When CaThNi8B2 in P6/mmm is calculated with DFT-r2SCAN, the volume is 12.3 Å³/atom.
When SrIn2 in P63/mmc is calculated with r²SCAN+rVV10, the volume is 29.2 Å³/atom.
When LaBiNb2O8 in C2 is calculated with DFT-r2SCAN, the volume is 13.5 Å³/atom.
When Ti3AlO in Pm-3m (no spin) is calculated with DFT-r2SCAN, the volume is 13.8 Å³/atom.
When Li4Ge5O12 (P-1) is measured, the volume is 9.88 Å³/atom (diffraction). We ran DFT-r2SCAN on Li4Ge5O12 in I2_12_12_1 and found that its volume is 9.6 Å³/atom.
In experiments on Na2O2 (P-62m), the volume is 12.40 Å³/atom (diffraction). When Na2O2 in P4_2/mnm is calculated with r²SCAN+rVV10, the volume is 15.6 Å³/atom.
Experimentally, AlPO4 (P3221) has a volume of 12.88 Å³/atom (298 K, diffraction). We ran DFT-HSE06 on AlPO4 in Cmmm and found that its volume is 8.0 Å³/atom.
We ran DFT-r2SCAN on Hf2ReIr in P4/mmm and found that its volume is 17.3 Å³/atom.
We ran DFT-r2SCAN on KCuTiS3 in C2/m and found that its volume is 21.6 Å³/atom.
When LiNO2 in Imm2 is calculated with DFT-r2SCAN, the volume is 10.1 Å³/atom.
When NaIO3·H2O in P1 is calculated with r²SCAN+rVV10, the volume is 12.0 Å³/atom.
We ran DFT-r2SCAN on Ba2GaBi in Amm2 and found that its volume is 38.7 Å³/atom.